Simulation summary

| Formula | Space group | System | Functional | Remark | Result | experiment |
|---|---|---|---|---|---|---|
| Ti2TaPd3Si3 | Amm2 | - | DFT-PBEsol | - | mean density of states in a window of roughly ±0.2 eV centred on EF 0.478 states/eV per atom | - |
| PbZnSSe | R3m | - | DFT-PBEsol | - | formation energy from the elements -0.5 eV per atom | - |
| WReS2Se2 | P3m1 | - | PET-OMat-S (machine-learned potential) | doubtful: it includes the strain energy of another functional's geometry | formation energy from the elements -0.4 eV per atom | - |
| Y2Pt2BiSb | R3m | - | PET-OMat-S (machine-learned potential) | - | cell volume per atom 25 Å3/atom | - |
| wurtzite InP | P63mc | - | r²SCAN+D4 | - | cell volume per atom 25 Å3/atom | InP (F-43m): volume = 25.41 Å³/atom (diffraction) |
| HgZnSeTe | Pmm2 | - | DFT-PBE | - | lowest zone-centre optic mode frequency (negative when imaginary) 31.58 cm-1 | - |
| beta-TiPt | - | P = 9 GPa | DFT-r2SCAN | - | cell volume per atom 15 Å3/atom | TiPt (Pm-3m) at ambient pressure: volume = 16.26 Å³/atom (diffraction) |
| VMnB4 | Pmmm | -1.2% biaxial strain in the (100) plane | DFT-PBE | - | maximum first-shell bond length around manganese 2.277 Å; ε⊥ (normal to the (100) plane) 0.466 % | - |
| SbAsN2 | - | freestanding sheet | PW91 | - | E_vac − E_VBM 4.9 eV | - |
| ZrSiC2 | P3m1 | - | PET-OMat-S (machine-learned potential) | - | formation energy from the elements 0.0 eV per atom | - |
| Pd2SbHg | Fm-3m | - | DFT-r2SCAN | - | bulk elastic modulus 123 GPa | - |
| PbSi2C2Sn | Imm2 | - | PET-OMAD-S (machine-learned potential) | - | formation energy from the elements 0.3 eV per atom | - |
| cryolite-type Na3GdBr6 | - | - | PBE+U | - | net spin moment 0.7 μB/atom | - |
| Sr2RuO2S2 | Imm2 | -1% (001) biaxial strain | SevenNet-l3i5 (machine-learned potential) | - | cell volume per atom 18 Å3/atom | - |
| Bi5Sb3 | R3m | -0.8% uniaxial strain along [11-20] | PET-OMAD-S (machine-learned potential) | - | cell volume per atom 33 Å3/atom | - |
| YSc2Ga2N5 | R-3m | - | DFT-PBEsol | - | cell volume per atom 11 Å3/atom | - |
| InScSe3 | - | freestanding sheet | r²SCAN+SOC | doubtful | electron affinity (EA) 4.6 eV | - |
| orthorhombic perovskite BaTiO3 | - | +1.5% (001) biaxial strain | SevenNet-l3i5 (machine-learned potential) | - | cell volume per atom 14 Å3/atom | unstrained BaTiO3 (Amm2): volume = 12.85 Å³/atom (diffraction) |
| YPdSn | F-43m | - | DFT (LDA) | - | bulk elastic modulus 100 GPa | - |
| ReMoN2O2 | Pc | P = 2 GPa | DFT-PBE | - | calculated energy gap 0.0 eV | - |
| YVO4 | I4_1/amd | -1.5% uniaxial deformation along [110] | DFT-PBEsol | - | cell volume per atom 13 Å3/atom | unstrained YVO4 (I41/amd): volume = 13.28 Å³/atom (diffraction) |
| NaO3Cl | P21/m | - | DFT-PBEsol | - | lowest zone-centre optic mode frequency (negative when imaginary) 31.54 cm-1; average high-frequency dielectric constant 2.465; direction-averaged n(0) 1.570 | NaO3Cl (P213): electronic permittivity = 2.26 (square of refractive index, labelled sodium D line), refractive index = 1.513 (at 656.3 nm, 298 K) |
| Fe3NiP4 | Cm | - | MACE-MPA-0 (machine-learned potential) | without LO-TO splitting | maximum zone-center phonon frequency (no LO-TO splitting) 301 cm-1 | - |
| Pb2ZrTiO6 | P4/mmm | at 5 GPa, starting from the P4/mmm structure | DFT-PBE | - | a-axis length 5.695 Å; unit-cell parameter c 4.067 Å; ρ 8.177 g cm⁻³; average nearest-neighbor distance ⟨dNN⟩ 2.153 Å; minimum Pb–neighbor distance d_min 2.848 Å | - |